First-principles data

When SnGeSi<sub>6</sub> in P-42m (at 6 GPa) is calculated with SevenNet-0 (machine-learned potential), the volume is 20.7 Å³ per atom.
We ran GGA-PBEsol on WTa<sub>2</sub>CN<sub>2</sub> in P3m1 and found that its volume is 10.6 Å³ per atom.
We ran AM05 on WLiO<sub>2</sub> in R-3m and found that its volume is 9.0 Å³ per atom.
We ran PBE+D3(BJ) on PtHfSe<sub>3</sub>Te in P3m1 (+1% biaxial strain in the (0001) plane) and found that its volume is 23.9 Å³ per atom.
When SnHfGeSiO<sub>8</sub> in P2 is calculated with GGA-PBEsol, the volume is 10.0 Å³ per atom.
When WCoSr<sub>2</sub>O<sub>6</sub> in P2<sub>1</sub>/c is calculated with PBE+U, the volume is 13.0 Å³ per atom. In experiments on it, the volume is 12.39 Å³/atom (diffraction).
We ran PET-OMat-S (machine-learned potential) on ZnPbS<sub>2</sub> in P3m1 and found that its volume is 27.1 Å³ per atom.
When NbZrSi<sub>2</sub> in Immm is calculated with PET-OMat-S (machine-learned potential), the volume is 17.1 Å³ per atom.
We ran PET-OMat-S+D3(BJ) (machine-learned potential) on Ga<sub>3</sub>InTe<sub>4</sub> in P3m1 (+2% uniaxial strain along [1-100]) and found that its volume is 31.4 Å³ per atom.
We ran GGA-PBEsol on WTa<sub>3</sub>C<sub>4</sub> in Pm-3m and found that its volume is 10.8 Å³ per atom.
We ran DFT-LDA on 1T-SnSSe (-1.5% biaxial strain in the (0001) plane) and found that its volume is 22.7 Å³ per atom.
When CeO<sub>2</sub> in P4<sub>2</sub>/mnm is calculated with GGA-PBEsol, the volume is 15.6 Å³ per atom. In experiments on CeO2 (Fm-3m), the volume is 13.19 Å³/atom (295 K, diffraction).